the gas-phase DEA channel Si3Cl8 + e⁻ → Si(SiCl3)Cl2⁻ + SiCl3 (parent molecule: octachlorotrisilane) was studied in PBE0-D3(BJ)//ωB97X-D3(BJ) (remark: not checked against measurements), where its thermodynamic threshold (T = 0 K) equals 0.10 eV.
Within HSE06 on r²SCAN geometries, an O atom (bonded to 1 In and 2 Ga; 3.54 Å from the defect) at an O vacancy (charge +2; the missing O was bonded to 2 Ga and 1 Zn; nearest metals Ga at 1.8 Å, Ga at 2.0 Å, Zn at 2.3 Å, Zn at 3.0 Å and Zn at 3.7 Å) in low-density amorphous InGaZnO4 (5.24 g/cm³) (remark: such values missed their lab check; a learned potential made the glass; includes a lasting rearrangement of the glass) is found to have a C_Q (e²qQ/h) of ¹⁷O of 5.66 MHz.
Within r²SCAN, Cl_i migration in wurtzite beryllia (P63mc, #186) (path: the lowest for long-range travel, charge -1) (remark: a rival form or path lies close; not checked against measurements) is found to have a lowest principal value of the migration dipole tensor, P_saddle − ⟨P_ground⟩ with the ground state averaged over its orientations (positive when it dilates the lattice) of -7.0 eV, a middle principal value of the elastic dipole difference between the transition state and the orientational average of the ground state, positive for expansion of -3.3 eV and a largest principal value of the saddle-point elastic dipole tensor relative to the orientationally averaged ground-state dipole tensor (positive for lattice expansion) of 14.3 eV.
Within r²SCAN with spin–orbit coupling + Boltzmann transport with a constant mean free path, Hf2Ni2Sn (P4/mbm) (r2SCAN structure) (remark: not checked against measurements) is found to have a three-axis average of the transverse orbital MR at a field-mean free path product of 100 T nm of 1.3 %, a three-axis average of the transverse orbital MR at a field-mean free path product of 1000 T nm of 40 %, an orbital contribution to the longitudinal magnetoresistance at Bλ = 100 T nm, averaged over x, y and z of 0.73 % and an orbital contribution to the longitudinal magnetoresistance at Bλ = 1000 T nm, averaged over x, y and z of 16 %.
the gas-phase dissociative electron attachment e⁻ + iPrOH → OiPr⁻ + H (parent molecule: isopropanol) was studied in ωB97M-V//ωB97X-D3(BJ) (remark: not checked against measurements), where its thermodynamic threshold (T = 0 K) equals 2.70 eV.
(tert-butylimido)tris(dimethylamido)tantalum adsorbed on bare Mo(110) (1.12 nm² cell) was studied in transition-state theory on rev-vdW-DF2//r²SCAN+rVV10 (remark: this method missed its lab check on desorption), where its Arrhenius desorption activation energy of the intact molecule at 250 °C equals 3.65 eV, its log10 k_des (k_des in s⁻¹) for desorption of the intact molecule at 150 °C equals -20.1, its log10 k_des (k_des in s⁻¹) for desorption of the intact molecule at 250 °C equals -11.8, its log10 k_des (k_des in s⁻¹) for desorption of the intact molecule at 350 °C equals -6.1 and its log10 k_des (k_des in s⁻¹) for desorption of the intact molecule at 450 °C equals -2.1.
The reaction [C2H5O]* + HfCp(NMe2)3 → NMe2* + [C2H5O]Hf(C5H5)(NMe2)2 (HfCp(NMe2)3 = (cyclopentadienyl)tris(dimethylamido)hafnium) at a full inhibitor layer of ethanol (bound by EtOH → C2H5O* + ½ H2; 4.7 per nm²) on clean Cu(111) (surface cell area 1.48 nm²) was studied in r²SCAN+rVV10 (remark: not checked against measurements), where its adsorbed-product state energy with respect to the isolated reactants equals 0.07 eV.
Within r²SCAN on r²SCAN+rVV10 geometries, an O atom (bonded to C and Ti; one of 4 alike) of gaseous tetramethoxotitanium (Ti(OMe)4) (gas phase, single molecule) is found to have an initial-state Bader charge of O (no core hole) of -1.16 e and a QTAIM charge of O in the presence of the core hole, including the hole's charge of -0.68 e.
rhodium silicide (RhSi) (P21/c, #14) (crystal structure from r²SCAN, cell edges a, b, c in order of increasing length) was studied in r²SCAN + Boltzmann transport with a constant mean free path (remark: this method missed its lab check; the bands' parts of the mean Hall coefficient nearly cancel, so unequal scattering could change even its sign), where its n_H(295 K) from the magnitude of the mean Hall coefficient equals 0.679 ×10²² cm⁻³ and its μ_Hall/ℓ (T = 295 K, MFP ℓ in nm) equals 0.941 cm²/Vs.
Within r²SCAN+rVV10, the reaction H2O(g) → O(surface) + H2(g) on initially bare diamond(100), with symmetric dimers (2×1), after adsorbing 15.8 O per nm² (1.01 nm² cell) (remark: this method missed its lab check on metals; a rebuilt layer, which a real surface needn't reach; r2SCAN+rVV10's magnetism here may be an artefact) is found to have an average ΔE of reaction over the coverage range from zero to the present coverage of -0.53 eV.
substitutional Mo on the W site with an adjacent H adatom in freestanding single-layer 2H-WSe2 was studied in dielectric-dependent range-separated hybrid r²SCAN (remark: the same atoms are lower as another defect; such values missed their lab check), where its transition level ε(1+/0) measured from the VBM equals 1.00 eV, its transition level ε(1+/0) measured down from the CBM equals 1.57 eV, its position of the +1/0 defect transition level relative to E_vac equals -4.76 eV, its transition level ε(0/1−) measured from the VBM equals 1.97 eV, its transition level ε(0/1−) measured down from the CBM equals 0.60 eV and its position of the 0/-1 defect transition level relative to E_vac equals -3.79 eV.
The reaction O-H* + MoCp2H2 → O-MoH(C5H5)2* + H2 (MoCp2H2 = bis(cyclopentadienyl)dihydridomolybdenum) on β-Si3N4(0001) with mixed OH/NH termination (6.0 and 6.0 groups per nm², respectively) (surface cell area 1.50 nm²) was studied in r²SCAN+rVV10 (remark: this method missed its lab check on barriers; the slab has a lower form), where its activation energy E_a referenced to the adsorbed state equals 1.73 eV and its E_TS relative to the separated reactants equals 0.86 eV.
Within ωB97M-V/SMD//B3LYP-D4 with 12 explicit outer waters, the aqueous half-reaction [Cu(C2H6O7P2)(H2O)3] + e⁻ ⇌ [Cu(C2H6O7P2)(H2O)2]⁻ + H2O (ligand, in any protonation state: 1-hydroxyethane-1,1-diphosphonate) (remark: the method's mean absolute error on like measurements is 0.19 V) is found to have a standard reduction potential E° versus the standard hydrogen electrode of 0.14 V.
Within PBE0-D3(BJ), gaseous SbH2(NHMe) is found to have a molecular dipole moment of 0.83 D, a HOMO level of -6.76 eV, a calculated HOMO-LUMO energy gap of 5.99 eV, a ZPE of 177.2 kJ mol⁻¹, a S° at T = 298 K of 317 J/(mol K) and a strongest infrared absorption peak, harmonic wavenumber of 1880 cm-1.
the gas-phase dissociative electron attachment e⁻ + iPr-fmd → (CH3)2CHNCHN⁻ + iPr (parent molecule: the neutral radical of the N,N'-diisopropylformamidinato ligand) was studied in ωB97M-V//ωB97X-D3(BJ) (remark: not checked against measurements), where its thermodynamic threshold (T = 0 K) equals 1.33 eV.
surface-bound HCHO on silicon-terminated Mo5Si3(110) was studied in optB88-vdW//rev-vdW-DF2 (remark: the same calculation in rev-vdW-DF2 missed its lab check on binding energies), where its ΔG of adsorption at 200 °C and a pressure of 10 Pa, harmonic adsorbate model equals -0.54 eV, its ΔG of adsorption at 300 °C and a pressure of 10 Pa, harmonic adsorbate model equals -0.27 eV and its ΔG of adsorption at 400 °C and a pressure of 10 Pa, harmonic adsorbate model equals 0.00 eV.
gaseous Si(tBu)Cl3 (name: (tert-butyl)trichlorosilane) was studied in B2GP-PLYP-D3(BJ)//ωB97X-D3(BJ) (remark: not checked against measurements), where its IE_v equals 10.39 eV, its IE_ad equals 9.45 eV and its anion VDE equals 2.23 eV.
C2H6 adsorbed on TiN(111) terminated by a complete O layer on the sites of the next N layer (non-dissociative adsorption, θ = 1.08 nm⁻²) was studied in vdW-DF2 (remark: not checked against measurements; an idealized termination), where its adsorption energy (negative if bound) equals -0.21 eV.
Within optB88-vdW//rev-vdW-DF2, a (001) slab of iridium monosilicide (IrSi) (Pnma, #62) (outer planes as cut: Si/Si/Ir/Ir at depths of 0.0/0.8/1.7/2.3 Å, axes: 5.6 × 3.3 × 6.3 Å) (remark: not checked against measurements) is found to have an E_vac − E_F of 5.0 eV. Experimentally, IrSi (Pnma) has a work function of 5.08 eV (photoemission in UHV).
A Cl atom (in Cl2Si; bonded to Si) of reacted SiCl4 (split into Cl2Si (on Ru) and 2 × Cl (on Al and Ru)) on pristine RuAl(110) (coverage = 1.00/nm2) was studied in PBEsol ΔSCF on r²SCAN+rVV10 geometries (remark: its lab check passed, but had no case like this; other products may be lower), where its Cl 2p3/2 binding energy (referenced to the Fermi level, calibrated to one measured line) equals 199.25 eV.
Within rev-vdW-DF2//r²SCAN+rVV10, the removal of one surface atom as SO2(g) on monolayer MoS2, after adsorbing 2.9 O per nm² (1.40 nm² cell) (remark: not checked against measurements; an upper bound; this coverage is unstable against its neighbours, or a lower structure was missed) is found to have an E_rem, lowest value among the sites found, any ligands sourced from the surface of 1.05 eV.
interstitial B at the (101) twin boundary in C54 TiSi2 (one solute atom per 0.80 nm², with a the shortest axis and c the longest) was studied in r²SCAN (remark: not checked against measurements), where its E_seg at the most stable site, relative to a bulk TiSi2 interstitial site (negative = bound) equals 0.22 eV.
Within LC-ωPBE-D3(BJ)/SMD//B3LYP-D4 with no outer waters, the aqueous conversion of [Mn(OH)2(H2O)3] (distorted trigonal bipyramidal, sextet) to [Mn(OH)2(H2O)] (trigonal planar, sextet) (balanced by liquid water) (remark: not checked against measurements) is found to have a standard Gibbs energy difference (products − reactants) at 25 °C of 12.8 kJ mol⁻¹.
the reaction H2O* + O* → 2 OH* on Co/Si-terminated CoSi(100) was studied in harmonic transition-state theory on rev-vdW-DF2 (remark: this method missed its lab check on barriers; a lower minimum lies just before the saddle), where its lg(k_f/s⁻¹) at 200 °C, site-normalised, unit coverages equals 12.8, its lg(k_f/s⁻¹) at 300 °C, site-normalised, unit coverages equals 12.6 and its lg(k_f/s⁻¹) at 400 °C, site-normalised, unit coverages equals 12.5.